We ran PBEsol on Ti<sub>2</sub>LaKO<sub>6</sub> (P4/mmm) and found that its shear modulus (Hill average) is 107.2 GPa, its Young's modulus (Hill average) is 271.0 GPa, its elastic constant C11 is 336.5 GPa, its elastic constant C12 is 98.17 GPa and its elastic constant C13 is 125.0 GPa.
When In<sub>3</sub>AsS<sub>2</sub> (C2/m) is calculated with LDA, the density of states within about 0.4 eV of the Fermi level is 0.268 states/eV per atom.
When AlZnCuY (R3m) is calculated with PET-MAD-S 1.6 (machine-learned potential), the shear modulus (Hill average) is 47.33 GPa, the Young's modulus (Hill average) is 118.2 GPa, the elastic constant C11 is 179.5 GPa, the elastic constant C12 is 45.13 GPa, the elastic constant C13 is 53.59 GPa and the elastic constant C33 is 83.46 GPa.
We ran r2SCAN+SOC on VPd3 (Pm-3m) (+2.25% uniaxial strain along [111]) (remark: not the ground state; doubtful) and found that its net magnetic moment is 0.3 μB/atom.
When c-zirconium(IV) nitride is calculated with PET-OMat-S (machine-learned potential), the volume is 11 Å³/atom. Experiment gives it a volume of 10.94 Å³/atom (diffraction).
When ordered In<sub>0.25</sub>Al<sub>0.75</sub>As (P-43m) (-0.8% strain applied along the [001] axis) is calculated with r2SCAN (remark: without LO-TO splitting), the highest zone-center phonon frequency is 371 cm-1.
We ran r2SCAN+SOC on Sn<sub>8</sub>PtZn<sub>3</sub> (Pm-3m) and found that its volume is 24 Å³/atom.
We ran M06-SX on alpha-cadmium diphosphide and found that its calculated smallest direct gap is 2.501 eV. In the lab, CdP2 (P43212) shows a band gap of 2.02 eV (single crystal, 293 K).
We ran PBEsol on AlInPBi (Pmm2) and found that its density of states within about 0.2 eV of the Fermi level is 0.056 states/eV per atom, its shear modulus (Hill average) is 23.13 GPa, its Young's modulus (Hill average) is 60.62 GPa, its Poisson's ratio (Hill average) is 0.310, its longitudinal speed of sound in a polycrystal is 3.866 km/s and its transverse speed of sound in a polycrystal is 2.028 km/s.
We ran HSE06 on NiFeHf<sub>4</sub> (P4/mmm) and found that its lowest optical phonon at the zone centre (negative if imaginary) is 52.50 cm⁻¹.
We ran PBEsol on ordered MgS<sub>0.75</sub>Te<sub>0.25</sub> (R3m) and found that its bulk modulus is 50 GPa.
We ran MS1 on ordered Mg<sub>0.5</sub>Zn<sub>0.5</sub>O (Cmmm) ((001) in-plane biaxial strain of +0.75%) and found that its volume is 13 Å³/atom.